Calculated properties

Task: estimate the revTPSS result for IrPd2 [I4/mmm, no. 139] (P = 12 GPa).
Answer: average volume per atom 13.8 A^3/atom

Q: What does hybrid DFT (HSE06) give for BaPt3Cu2 [P6/mmm] (-2.4% uniaxial strain along [0001])?
A: The average volume per atom is 18.0 A^3/atom.

Q: What does MS-PBEl give for IrRu [P-3m1, no. 164]?
A: The average volume per atom is 13.7 A^3/atom.

Task: estimate the MACE-MPA-0 (machine-learned potential) result for In2AlP3 [I4/mmm, no. 139].
Answer: average volume per atom 19.5 A^3/atom

Task: estimate the DFT-PBEsol result for RuCo7 [Pmmm, no. 47].
Answer: average volume per atom 10.8 A^3/atom

Measurements on unstrained CdSe (P63mc) find a volume of 28.05 Å³/atom (diffraction).
Task: estimate the Stillinger-Weber (force field) result for CdSe [P42/mnm] (+4.5% biaxial strain in the (100) plane).
Answer: average volume per atom 31.4 A^3/atom

Q: What does LAK give for In2AlN3 [P3m1] (+1% uniaxial strain along [0001])?
A: The average volume per atom is 14.3 A^3/atom.

Task: estimate the PET-OMat-S (machine-learned potential) result for Ti4InAs3 [P63/mmc] (+1% biaxial strain in the (11-20) plane).
Answer: average volume per atom 18.8 A^3/atom

Q: What does DFT (r2SCAN) give for CuPdNi2Al2 [Amm2, no. 38]?
A: The average volume per atom is 12.4 A^3/atom.

Task: estimate the PET-OMat-S (machine-learned potential) result for Fe2CoPd [Cmmm, no. 65].
Answer: average volume per atom 12.7 A^3/atom

Q: What does DFT (r2SCAN) give for NbOF2 [P4/mmm, no. 123]?
A: The average volume per atom is 16.0 A^3/atom.

Q: What does DFT (r2SCAN) give for HfPd2Al [P63/mmc, no. 194]?
A: The average volume per atom is 16.8 A^3/atom.

Q: What does DFT (r2SCAN) give for Ba3Mg3In2Ga [P-62m, no. 189] ((11-20) biaxial strain, ε = +2%)?
A: The average volume per atom is 33.4 A^3/atom.

Q: What does DFT (r2SCAN) give for Sc6TeSSe [Cm, no. 8]?
A: The average volume per atom is 21.4 A^3/atom.

Measurements on GaP (F-43m) at ambient pressure find a volume of 20.24 Å³/atom (diffraction).
Q: What does DFT (r2SCAN) give for wurtzite GaP [P63mc] (at 4 GPa)?
A: The average volume per atom is 19.4 A^3/atom.

Q: What does DFT (LDA) give for LaCoSi [P4/nmm, no. 129]?
A: The average volume per atom is 18.5 A^3/atom.

Q: What does SevenNet-0 (machine-learned potential) give for Pb7S3Se3Te [R3m, no. 160] ((0001) biaxial strain, ε = -1%)?
A: The average volume per atom is 29.2 A^3/atom.

Task: estimate the DFT (r2SCAN) result for ZrAl6 [Fm-3m, no. 225].
Answer: average volume per atom 18.6 A^3/atom

Q: What does DFT (r2SCAN) give for BaCaHf2O6 [Amm2]?
A: The average volume per atom is 14.0 A^3/atom.

Q: What does MACE-MPA-0 (machine-learned potential) give for UFeGa [P-62m]?
A: The average volume per atom is 16.4 A^3/atom.

Q: What does PET-OMAD-S (machine-learned potential) give for VMo3B4 [P-1, no. 2]?
A: The average volume per atom is 9.9 A^3/atom.

Task: estimate the DFT (r2SCAN) result for InNbP2O8 [C2/m, no. 12].
Answer: average volume per atom 15.6 A^3/atom

Q: What does PET-MAD-S 1.6 (machine-learned potential) give for W3MoSi8 [Cmmm, no. 65] ((010) biaxial strain, ε = +1.2%)?
A: The average volume per atom is 13.6 A^3/atom.

When C6H4ClN3 (P-1) at ambient pressure is measured, the volume is 10.63 Å³/atom (100 K, diffraction).
Q: What does rVV10 give for C6H4ClN3 [P-1] (at 0.5 GPa)?
A: The average volume per atom is 10.1 A^3/atom.